r2SCAN+rVV10 run on Zn2InNS2 (space group Imm2), temperature: 300 finished: lattice thermal conductivity κL in the c direction at 300 K from the phonon BTE with the r2SCAN functional = 17.74 W m-1 K-1
r2SCAN+rVV10 run on KAuS (space group Pnma, orthorhombic) finished: average volume per atom = 29 Å³/atom; vs observed: KAuS (Cmcm): volume 26.89 Å³/atom (diffraction)
DFT-r2SCAN run on Al2CN (space group P-4m2) finished: calculated density = 2.95 g/cm³, E_hull (compound itself excluded from the hull) = 380 meV/atom, cohesion energy = 5.43 eV per atom, D(EF) = 0.18 per eV per atom
PBEsol, with the gap widened to HSE06's run on SiP (space group P42/m), carriers: holes finished: electronic dielectric constant with a scissor shift to the HSE06 band gap = 9.1, static permittivity εs (HSE06-corrected band gap) = 10.9
DFT-r2SCAN run on CsBa2Pd2Si15 (space group Imma, orthorhombic), without spin polarization finished: E_f = -0.2 eV per atom
r2SCAN+rVV10 run on LaThSbTe (space group R3m) finished: calculated density = 7.81 g/cm³, E_hull (compound itself excluded from the hull) = 38 meV/atom, cohesion energy = 5.36 eV per atom, D(EF) = 0.67 per eV per atom
DFT-r2SCAN run on Au3Sn (space group Pm-3m, cubic) finished: average volume per atom = 19 Å³/atom
perturbation theory (r2SCAN) run on PbGe2Te3 (space group P3m1, trigonal), temperature: 900, bands: hse06, carriers: electrons, doping: 19 finished: high-frequency dielectric constant used as input to AMSET = 32.6
DFT-HSE06 run on RuBi2Sb2I2 (space group Cm, monoclinic) finished: calculated band-gap energy = 1.0 eV
DFT-PBEsol run on LiYMgWN4 (space group Pc, monoclinic) finished: calculated density = 5.60 g/cm³, E_hull (compound itself excluded from the hull) = 62 meV/atom
AMSET without the carriers' screening of phonons (r2SCAN's bands fitted to HSE06's, with spin-orbit coupling) run on schafarzikite-type zinc antimonite, temperature: 900, bands: hse06, carriers: electrons, doping: 19 finished: AMSET-calculated electron mobility μe at 900 K = 1 cm²/(V s), AMSET electron mobility along the second-best axis at 900 K = 0.0 cm²/(V s), relative contribution of polar optical phonons to electron scattering in the pure crystal at 900 K = 95 %, intrinsic electron–polar-phonon scattering rate at 900 K = 785.9 per ps, electron mobility at n = 10¹⁹ cm⁻³ and 900 K (AMSET) = 1 cm²/(V s), n-type electrical conductivity from AMSET at a carrier density of 10¹⁹ cm⁻³ and T = 900 K = 2 S/cm
r2SCAN+rVV10 run on LiAlTe2 (space group I-42d), (101) surface finished: surface energy per unit area = 0.5 J/m2
a fit to the RPA's screening (on r2SCAN's bands) run on TiNbO3N (space group P2_1, monoclinic) finished: screening wavenumber = 1.45 Å⁻¹
DFT-r2SCAN run on Sc9Al3O2 (space group P-3m1, trigonal) finished: average volume per atom = 18 Å³/atom
DFT-r2SCAN run on CoSc2RhTe2 (space group P-4m2, tetragonal) finished: incompressibility = 120 GPa
DFT-r2SCAN run on Cu2B2SeS3 (space group C2), (11-1) surface, another cut finished: surface energy per unit area = 0.3 J/m2
an optimally tuned hybrid (PBE-based, with a spin-orbit correction) run on Zn2AsI (space group I-42d, tetragonal) finished: calculated direct–fundamental bandgap difference (optimally tuned hybrid functional) = 0.00 eV
DFT-r2SCAN run on Sr2La3C10 (space group I4/mmm, tetragonal) finished: width of the transparency window above the lowest plasmon = 0.41 eV, hyperbolic window width ΔE = 0.21 eV, CIELAB chroma C*ab = 45, CIELAB lightness = 54, a* = 28, CIE 1976 colour parameter b* = 36
r2SCAN+rVV10 run on CaMnBi2 (space group P4/nmm, tetragonal) finished: calculated density = 7.70 g/cm³, E_hull (compound itself excluded from the hull) = -21 meV/atom, cohesion energy = 3.20 eV per atom, D(EF) = 0.23 per eV per atom
DFT-r2SCAN run on Ca2Bi2TiTa2O12 (space group Pc, monoclinic) finished: average volume per atom = 13 Å³/atom
DFT-r2SCAN run on Nb2O3N (space group Imm2, orthorhombic) finished: calculated density = 5.41 g/cm³, E_hull (compound itself excluded from the hull) = 100 meV/atom, cohesion energy = 6.67 eV per atom, D(EF) = 0.25 per eV per atom
r2SCAN+rVV10, harmonic run on magnesium ditelluride (space group Pnnm, orthorhombic), element: Te finished: 1D u_rms(Te) at 298 K (r2SCAN+rVV10) = 0.118 Å
DFT-r2SCAN run on Li2CuSi (space group F-43m, cubic), spin-orbit: if heavy finished: ω_log (r2SCAN, with any SOC correction) = 25.2 meV, λ⟨ω²⟩ (r2SCAN, with any SOC correction) = 331 meV²
r2SCAN, from the optical spectrum run on Sr2PbNbO6 (space group P2_1/c, monoclinic), wavelength: 633, thickness: 10 finished: conduction-electron plasma energy = 2.48 eV